{"compound": "CdSc₄P₄S", "space_group": "R3m, no. 160", "method": "DFT (PBEsol)", "volume per atom [Å³/atom]": 25.1}
{"compound": "YTlGeI₆", "space_group": "P312, no. 149", "method": "r²SCAN+SOC", "volume per atom [Å³/atom]": 43.7}
{"compound": "LaCuSb₂", "space_group": "P4/nmm, no. 129", "method": "DFT (PBEsol)", "volume per atom [Å³/atom]": 24.0}
{"compound": "InSn", "space_group": "P21/m", "method": "BEEF-vdW", "volume per atom [Å³/atom]": 28.9}
{"compound": "CuHg2AlSe4", "space_group": "I-4", "method": "r2SCAN meta-GGA", "volume per atom [Å³/atom]": 25.2}
{"compound": "Hf₅BN₄", "space_group": "I4/m, no. 87", "method": "DFT (PBEsol)", "volume per atom [Å³/atom]": 11.8}
{"compound": "CdHg₆S₇", "space_group": "R3m, no. 160", "method": "SevenNet-0 (machine-learned potential)", "volume per atom [Å³/atom]": 27.0}
{"compound": "Ba₂Sr₂P₂O", "space_group": "I4/mmm, no. 139", "system": "+1% (001) biaxial strain", "method": "r2SCAN meta-GGA", "volume per atom [Å³/atom]": 28.9}
{"compound": "In₃Al₂As₃Sb₂", "space_group": "R3m, no. 160", "method": "DFT (PBEsol)", "volume per atom [Å³/atom]": 28.5}
{"compound": "CaFe3ZnAl", "space_group": "P2/m", "method": "r2SCAN meta-GGA", "volume per atom [Å³/atom]": 16.2}
{"compound": "Cu₂HgSnS₂Te₂", "space_group": "C2, no. 5", "method": "DFT (PBEsol)", "volume per atom [Å³/atom]": 24.8}
{"compound": "InB₃As₄", "space_group": "P4̄m2, no. 115", "method": "DFT (PBEsol)", "volume per atom [Å³/atom]": 16.5}
{"compound": "VSeBr", "space_group": "P2₁/m, no. 11", "method": "HSE06+D3(BJ)", "volume per atom [Å³/atom]": 21.6}
{"compound": "HfTa₂Mo₃C₆", "space_group": "P4/mmm, no. 123", "method": "PET-MAD-S 1.6 (machine-learned potential)", "volume per atom [Å³/atom]": 10.9}
{"compound": "B2 NiMn", "space_group": "Pm-3m", "system": "+3% uniaxial strain along [111]", "measured": "unstrained NiMn (Pm-3m): volume = 13.23 Å³/atom (diffraction)", "method": "r²SCAN-L", "volume per atom [Å³/atom]": 12.6}
{"compound": "In3Bi2", "space_group": "C2/m", "method": "HSE06 hybrid DFT", "volume per atom [Å³/atom]": 32.7}
{"compound": "ZnTe", "space_group": "F-43m", "measured": "volume = 28.22 Å³/atom (diffraction)", "method": "Stillinger-Weber (force field)", "volume per atom [Å³/atom]": 28.4}
{"compound": "HfTiTe₄", "space_group": "P2/m, no. 10", "system": "at p = 4.5 GPa", "method": "r²SCAN+rVV10", "volume per atom [Å³/atom]": 26.0}
{"compound": "La₃CuSnSe₇", "space_group": "P6₃, no. 173", "system": "-1.5% axial strain in the [112̄0] direction", "method": "r2SCAN meta-GGA", "volume per atom [Å³/atom]": 26.6}
{"compound": "Ta₂Nb₇", "space_group": "C2/m, no. 12", "system": "+2% (100) biaxial strain", "method": "HSE12s", "volume per atom [Å³/atom]": 17.9}
{"compound": "La₂Ag₃AuSi₄", "space_group": "C222, no. 21", "system": "at p = 1.5 GPa", "method": "BEEF-vdW", "volume per atom [Å³/atom]": 19.8}
{"compound": "Cu3S2", "space_group": "R32", "method": "TM", "volume per atom [Å³/atom]": 14.5}
{"compound": "Ti2MoNi", "space_group": "Fm-3m", "method": "DFT (PBEsol)", "volume per atom [Å³/atom]": 14.1}
{"compound": "MgSiAs₂", "space_group": "Cm, no. 8", "method": "PET-MAD-S 1.6 (machine-learned potential)", "volume per atom [Å³/atom]": 23.6}
{"compound": "Rb₂Po", "space_group": "I4/mmm, no. 139", "method": "r²SCAN+D3(BJ)-ATM", "volume per atom [Å³/atom]": 54.3}
{"compound": "MgZrAg", "space_group": "P6₃/mmc, no. 194", "method": "DFT (PBEsol)", "volume per atom [Å³/atom]": 19.1}
{"compound": "Ge₃Si₁₁", "space_group": "R3m, no. 160", "method": "PET-OMat-S (machine-learned potential)", "volume per atom [Å³/atom]": 21.0}
{"compound": "Na₂MgGeSe₄", "space_group": "I4̄, no. 82", "system": "at p = 1 GPa", "method": "WC", "remark": "doubtful: it relaxed to a cell whose proportions differ from the given one's by over 8%", "volume per atom [Å³/atom]": 25.3}
{"compound": "Cu₂ZnSnSe₄", "space_group": "I4̄2m, no. 121", "system": "-0.8% axial strain in the [110] direction", "measured": "unstrained Cu2ZnSnSe4 (I-42m): volume = 22.93 Å³/atom (diffraction)", "method": "r2SCAN meta-GGA", "volume per atom [Å³/atom]": 23.0}
{"compound": "ScInSe₂", "space_group": "P6₃/mmc, no. 194", "system": "+1% (0001) biaxial strain", "method": "r²SCAN+rVV10", "volume per atom [Å³/atom]": 25.2}
{"compound": "SnSi₂Ge₃", "space_group": "I4̄m2, no. 119", "system": "-1% axial strain in the [001] direction", "method": "r2SCAN meta-GGA", "volume per atom [Å³/atom]": 23.4}
{"compound": "Sr₃GeO₅", "space_group": "P4̄3m, no. 215", "method": "r²SCAN+rVV10", "volume per atom [Å³/atom]": 16.5}